Ba2GaPS5 (Pnma), no spin / r2SCAN+rVV10 / ρ 3.79 g/cm^3 / cohesive energy per atom 4.41 eV/atom
Mn6FeZnN2 (P4/mmm), (001) surface / r²SCAN / surface energy σ 1.30 J/m²
AgSn3Te4 (P2/c, No. 13) / r2SCAN+rVV10 / ρ 6.88 g/cm^3 / energy relative to the most stable decomposition products 18 meV atom⁻¹ / cohesive energy per atom 3.18 eV/atom / electronic density of states at the Fermi level N(E_F) 0.43 per eV per atom
Al3BC (P63/mmc, No. 194), (10-10) facet / r²SCAN / ionization potential (IP) 3.88 eV
Mg2Si2AsP3 (C2, No. 5) / the RPA on formation and cohesion (on r2SCAN's orbitals) / RPA atomization energy per atom 3.56 eV/atom
MnAlB4 (P6/mmm, No. 191) / r²SCAN / ρ 4.14 g/cm^3 / energy relative to the most stable decomposition products 25 meV atom⁻¹ / cohesive energy per atom 5.45 eV/atom / electronic density of states at the Fermi level N(E_F) 0.19 per eV per atom
Cu3SiO4 (P4/n, No. 85) / r2SCAN+U / ρ 4.90 g/cm^3 / energy relative to the most stable decomposition products 126 meV atom⁻¹
AuAsO4 (C2/c, No. 15) / harmonic phonons in HSE06 (as a correction to r2SCAN's) / lowest HSE06 optical phonon frequency at Γ (negative if imaginary) 87 cm^-1 / highest Γ-point phonon frequency without LO-TO splitting (HSE06) 908 cm^-1 / phonon ω_min over cell-doubling q (HSE06, < 0 if imaginary) 24 cm^-1 / largest imaginary phonon frequency (HSE06, given as negative, 0 if none) 0 cm^-1 / maximum phonon frequency (HSE06) 916 cm^-1 / first moment of the normalized HSE06 phonon DOS 415 cm^-1
phosphorus (P63/mmc, No. 194) / r²SCAN / ρ 1.93 g/cm^3 / energy relative to the most stable decomposition products 66 meV atom⁻¹ / cohesive energy per atom 3.34 eV/atom; vs lab value: P (white, I-43m): density 1.828 g/cm³ (293 K), cohesive energy 75.18 kcal/mol (enthalpy of atomisation at 298.15 K)
GaAl2N3 (Cm) / r²SCAN / calculated smallest direct gap 3.88 eV; vs lab value: GaAl2N3 (alloy, P63mc): band gap 4.87 eV (film, optical transmittance and reflectance)
FePSe (P21/c, No. 14) / r²SCAN / bulk modulus K 147 GPa
Sr2CuO4 (I4/mmm, No. 139) / r²SCAN / G 67 GPa / Young modulus 170 GPa
SrLa2Ta2N6 (I4/mmm, No. 139) / r²SCAN / bulk modulus K 141 GPa
Mn3Pd5 (Cmmm, No. 65) / r²SCAN / largest local moment 4.17 μ_B / J_s 0.42 T / absolute spin polarisation at the Fermi level 4 % / ferromagnetic stabilization energy relative to the lowest competing magnetic order -82 meV per magnetic atom; vs lab value: ordered moment 3.4 μB (orthorhombic, powder, for Mn, other of two inequivalent Mn sites, neutron diffraction)
LaPtGe (I41md), compare: elements / LDA / LDA-calculated energy gap 0.00 eV; vs lab value: band gap 0 eV (tI12 (LaPtSi type), a metal, no gap)
Gd2Mo2O7 (I41/a, No. 88) / r2SCAN+U / volume per atom 12.7 Å³ per atom
SrMg5Sn2 (Immm), (130) surface / r²SCAN / work function Φ 3.61 eV
NaPtPb2 (Cmcm) / derived from VASP (r2SCAN) and from the RPA on formation and cohesion (on r2SCAN's orbitals) / abs(ΔE_f(RPA) − ΔE_f(DFT)) 0.058 eV/atom
columbite-type magnesium metavanadate / HSE06 / ΔH_f -2.48 eV/atom; vs lab value: MgV2O6 (C2/m): formation enthalpy -2208.3 kJ/mol (298 K)
Cr3GaN (P-4m2, No. 115) / r²SCAN / largest local moment 2.43 μ_B / J_s 0.00 T / absolute spin polarisation at the Fermi level 0.00 % / ferromagnetic stabilization energy relative to the lowest competing magnetic order -235 meV per magnetic atom
rocksalt-derived Mg2NbN3 (C2/m, No. 12) / r²SCAN / ΔH_f -1.22 eV/atom
MnCo2Ga4 (P4/mmm, No. 123) / r²SCAN / volume per atom 13.7 Å³ per atom
chalcopyrite CuGaS2 (I-42d) / the RPA on the bulk modulus (on r2SCAN's orbitals) / bulk modulus K calculated within the RPA 81 GPa; vs lab value: bulk modulus 96 GPa (gallite, isothermal, static compression)
Sc2Se2S (C2/m, No. 12) / r2SCAN+rVV10 / first-step gravimetric O2 capacity 11.4 %